* ZnS (I4/m): r²SCAN (remark: without LO-TO splitting) highest phonon wavenumber at q = 0 (without LO–TO splitting) 387 cm^-1; vs lab value: ZnS (F-43m): highest zone-centre phonon = 277 cm⁻¹ (Raman scattering at room temperature)
* CaGe (Cmcm), under biaxial strain of -1.5% in the (001) plane: MACE-MPA-0 (machine-learned potential) (remark: without LO-TO splitting) highest phonon wavenumber at q = 0 (without LO–TO splitting) 223 cm^-1
* BaSrFe2N6 (Fm-3m): r²SCAN (remark: doubtful; without LO-TO splitting) highest phonon wavenumber at q = 0 (without LO–TO splitting) 561 cm^-1
* AlAg6Cd (P-6m2): GGA-PBEsol (remark: without LO-TO splitting) highest phonon wavenumber at q = 0 (without LO–TO splitting) 199 cm^-1
* CdCsClBr2 (P2_1/m): GGA-PBEsol (remark: without LO-TO splitting) highest phonon wavenumber at q = 0 (without LO–TO splitting) 250 cm^-1
* Rh3V2Mg (P4/mmm): PET-OMat-S (machine-learned potential) (remark: without LO-TO splitting) highest phonon wavenumber at q = 0 (without LO–TO splitting) 283 cm^-1
* Be4K4AsP3 (Imm2): r²SCAN (remark: without LO-TO splitting) highest phonon wavenumber at q = 0 (without LO–TO splitting) 619 cm^-1
* Cu2MgBaSi2 (P-3m1): GGA-PBEsol (remark: without LO-TO splitting) highest phonon wavenumber at q = 0 (without LO–TO splitting) 301 cm^-1
* PdRhTi4 (P4/mmm), under biaxial strain of -3% in the (001) plane: HSE (remark: without LO-TO splitting) highest phonon wavenumber at q = 0 (without LO–TO splitting) 344 cm^-1
* Ga5InSb6 (P3m1): r²SCAN (remark: without LO-TO splitting) highest phonon wavenumber at q = 0 (without LO–TO splitting) 221 cm^-1
* MgHfSiO5 (Cc), at 8 GPa: GGA-PBEsol (remark: without LO-TO splitting) highest phonon wavenumber at q = 0 (without LO–TO splitting) 1015 cm^-1
* Hg2Li2PSb (R3m), ε = -1.5% along [1-100], all other strain components zero: GGA-PBEsol (remark: without LO-TO splitting) highest phonon wavenumber at q = 0 (without LO–TO splitting) 307 cm^-1
* AlScBi2O6 (R3), under biaxial strain of +1.5% in the (0001) plane: r2SCAN+D3(BJ) (remark: without LO-TO splitting) highest phonon wavenumber at q = 0 (without LO–TO splitting) 702 cm^-1
* Pb3Si5 (I-42m), same cell size and shape as Sn3Si5: r²SCAN (remark: without LO-TO splitting) highest phonon wavenumber at q = 0 (without LO–TO splitting) 481 cm^-1
* MoTi2Ge2 (C2/m): HSE (remark: without LO-TO splitting) highest phonon wavenumber at q = 0 (without LO–TO splitting) 315 cm^-1
* YLaPS (R3m): GGA-PBEsol (remark: without LO-TO splitting) highest phonon wavenumber at q = 0 (without LO–TO splitting) 302 cm^-1